First-principles data

- Pb2Bi2Te5 in P-3m1, #164: r2SCAN+rVV10 atomic volume 34.0 Å3/atom
- AcMnTeO6 in P-31c, #163: DFT (PBEsol) atomic volume 14.0 Å3/atom
- Mg3ZnSTeSe2 in Amm2: DFT (PBEsol) atomic volume 25.8 Å3/atom
- sodium bismuth titanate in P4mm, #99: DFT (PBEsol) atomic volume 12.2 Å3/atom
- CeAg2In in P42/mmc: PET-OMat-S (machine-learned potential) atomic volume 23.8 Å3/atom [expt.: CeAg2In (Fm-3m): volume 22.45 Å³/atom (diffraction)]
- Sr2Co2CuO5 in Amm2, #38: r2SCAN meta-GGA atomic volume 13.2 Å3/atom
- FePd3Ni4 in I4/mmm: HSE06 hybrid DFT atomic volume 13.2 Å3/atom
- Cs4IrS4 in C2/m, #12, +1.5% axial strain in the [100] direction: HSE06 hybrid DFT (remark: not the ground state) atomic volume 36.6 Å3/atom
- Np2S5 in P4_2/nmc, #137: DFT (PBEsol) atomic volume 18.0 Å3/atom
- AgCu7 in P-6m2, #187: PET-OMat-S (machine-learned potential) atomic volume 13.8 Å3/atom
- Cu3SbTe4 in I-42m, #121, +3% (001) biaxial strain: r2SCAN meta-GGA atomic volume 28.5 Å3/atom
- Hf2IrAl5 in C2/m: DFT (PBEsol) atomic volume 16.7 Å3/atom
- Cu3Co4Ni5 in Pmm2, #25, P = 10 GPa: SevenNet-0 (machine-learned potential) atomic volume 10.6 Å3/atom
- CaN6 in Fddd, #70, -2.4% (100) biaxial strain: r2SCAN meta-GGA atomic volume 12.8 Å3/atom
- B2Al3P5 in R3m: PET-OMat-S (machine-learned potential) atomic volume 17.1 Å3/atom
- CdHgBeTe3 in I4mm, #107, P = 1 GPa: BEEF-vdW atomic volume 26.3 Å3/atom
- barium disilicide in P4_332, #212: HSE06 hybrid DFT atomic volume 25.2 Å3/atom [expt.: BaSi2 (P-3m1): volume 25.20 Å³/atom (diffraction)]
- Hf3S5Te in P3m1, #156, +2.4% (0001) biaxial strain: rev-vdW-DF2 atomic volume 24.0 Å3/atom
- PtCu2 in P-3m1: BLYP atomic volume 14.1 Å3/atom
- W5MoN6 in P3m1, #156, +2% (0001) biaxial strain: r2SCAN meta-GGA atomic volume 12.0 Å3/atom
- C18H10S4 in P-1, #2, P = 2 GPa: r2SCAN+rVV10 atomic volume 10.6 Å3/atom
- BaPdGa6 in P4/mmm, +1% biaxial strain in the (001) plane: r2SCAN meta-GGA atomic volume 20.5 Å3/atom
- Cr2RhCu in P4/mmm, #123: PET-OMat-S (machine-learned potential) atomic volume 12.3 Å3/atom
- VMn2Ge in P4/mmm, +2.4% biaxial strain in the (100) plane: DFT (PBEsol) atomic volume 11.9 Å3/atom